Simulation summary

crystal  symmetry  functional  atomic volume [Å3/atom]  experiment
Y3AlO6  Cmc21  r²SCAN  13.0  -
orthorhombic ZrSn2Se4  Pbam, no. 55  r2SCAN+rVV10  28.6  -
cubic Fe22GaB6  F-43m, no. 216  r²SCAN  10.5  -
tetragonal La2Tm3Ru2  I4/mmm, no. 139  r²SCAN  25.5  -
monoclinic Bi8Ga14HfRuO36  P2, no. 3  r2SCANh  13.2  -
trigonal Ca6Sc2O9  P-31m, no. 162  r²SCAN  13.5  -
monoclinic Nb2PdSe6  C2/m, no. 12  r2SCAN+rVV10  22.2  -
triclinic Ca8AuTa15O48  P1, no. 1  r2SCANh  12.8  -
monoclinic LuWO4  P2/c, no. 13  r2SCAN+U+rVV10  11.7  -
6H-BaFeO3  P6_3/mmc, no. 194  r2SCAN+U  12.8  BaFeO3 (R3m): volume 13.08 Å³/atom (293 K, diffraction)
triclinic CsTa6Te12  P-1, no. 2  r2SCAN+rVV10  33.8  -
monoclinic Ba3PtZrSe2S4  Cc, no. 9  r²SCAN  27.6  -
CdZnSeS  Pmc21  r2SCAN+rVV10  23.7  -
Li3Ba4ZrSi4  P-42m  r2SCAN+rVV10  27.8  -
tetragonal KTh2O2  I4/mmm, no. 139  r²SCAN  31.2  -
monoclinic LiAlSi2N4  Pc, no. 7  r2SCAN+rVV10  9.7  -